First-principles data

Calculations on Ga3NAs2 (P3m1, No. 156) with DFT (PBE) yield an elastic stiffness c33 of 162.2 GPa and an elastic stiffness c44 of 37.44 GPa. With DFT (PBE), we obtain for the indium aluminum oxide InAlO3 (R3c, No. 161) an elastic stiffness c33 of 239.8 GPa and an elastic stiffness c44 of 85.65 GPa. Calculations on Ca2TiSnO6 (P4/mmm) with DFT-LDA yield an elastic stiffness c33 of 360.9 GPa and an elastic stiffness c44 of 81.83 GPa. Calculations on Pb6SnTe7 (R-3) with DFT (PBE) yield an elastic stiffness c33 of 58.90 GPa, an elastic stiffness c44 of 38.85 GPa, a polycrystalline Poisson's ratio ν (Hill average) of 0.232, a v_L (polycrystal) of 3.083 km/s, a polycrystalline shear wave velocity of 1.820 km/s and an elastic-constant Debye temperature T_D of 183.3 K. With DFT (PBE), we obtain for Ga2NP (P3m1, No. 156) an elastic stiffness c33 of 234.3 GPa, an elastic stiffness c44 of 50.84 GPa, a polycrystalline Poisson's ratio ν (Hill average) of 0.272, a theoretical Vickers hardness (H_v, empirical model) of 8.172 GPa, a v_L (polycrystal) of 6.034 km/s and a polycrystalline shear wave velocity of 3.377 km/s. With DFT (PBE), we obtain for B2AsSb (P-4m2, No. 115) an elastic stiffness c33 of 222.5 GPa, an elastic stiffness c44 of 117.2 GPa, a polycrystalline Poisson's ratio ν (Hill average) of 0.155, a theoretical Vickers hardness (H_v, empirical model) of 15.19 GPa, a v_L (polycrystal) of 6.603 km/s and a polycrystalline shear wave velocity of 4.220 km/s. When ZnTe (F-43m) is measured, the Poisson's ratio is 0.31, the longitudinal speed of sound is 3.8 km/s (298 K) and the Debye temperature is 220 K (from elastic constants, from measured elastic constants). With PBEsol+D3, we obtain for wurtzite ZnTe an elastic stiffness c33 of 107.1 GPa, an elastic stiffness c44 of 19.37 GPa, a polycrystalline Poisson's ratio ν (Hill average) of 0.311, a v_L (polycrystal) of 3.815 km/s, a polycrystalline shear wave velocity of 1.999 km/s and an elastic-constant Debye temperature T_D of 221.9 K. With DFT (PBEsol), we obtain for ordered SrHf0.5Zr0.5O3 (P4/mmm, No. 123) an elastic stiffness c33 of 358.5 GPa, an elastic stiffness c44 of 78.77 GPa, a polycrystalline Poisson's ratio ν (Hill average) of 0.255, a v_L (polycrystal) of 6.860 km/s, a polycrystalline shear wave velocity of 3.936 km/s and an elastic-constant Debye temperature T_D of 540.9 K. In experiments on ZnGeAs2 (I-42d), the transverse speed of sound is 2.73 km/s and the Debye temperature is 263 K (from elastic constants). With r2SCAN meta-GGA, we obtain for chalcopyrite ZnGeAs2 an elastic stiffness c33 of 111.7 GPa, an elastic stiffness c44 of 57.83 GPa, a polycrystalline Poisson's ratio ν (Hill average) of 0.241, a v_L (polycrystal) of 4.957 km/s, a polycrystalline shear wave velocity of 2.897 km/s and an elastic-constant Debye temperature T_D of 339.0 K. Calculations on ScInN2 (P4/mmm) with DFT-LDA yield an elastic stiffness c33 of 335.2 GPa and an elastic stiffness c44 of 133.0 GPa. Calculations on InGa2B2As5 (I-4m2, No. 119) with DFT (PBEsol) yield an elastic stiffness c33 of 154.7 GPa, an elastic stiffness c44 of 60.61 GPa, a polycrystalline Poisson's ratio ν (Hill average) of 0.250, a theoretical Vickers hardness (H_v, empirical model) of 7.659 GPa, a v_L (polycrystal) of 5.266 km/s and a polycrystalline shear wave velocity of 3.040 km/s. With DFT (PBEsol), we obtain for the tantalum zirconium phosphide TaZr2P3 (I4/mmm, No. 139) an elastic stiffness c33 of 409.3 GPa, an elastic stiffness c44 of 47.90 GPa, a polycrystalline Poisson's ratio ν (Hill average) of 0.275, a v_L (polycrystal) of 6.120 km/s, a polycrystalline shear wave velocity of 3.408 km/s and an elastic-constant Debye temperature T_D of 438.1 K.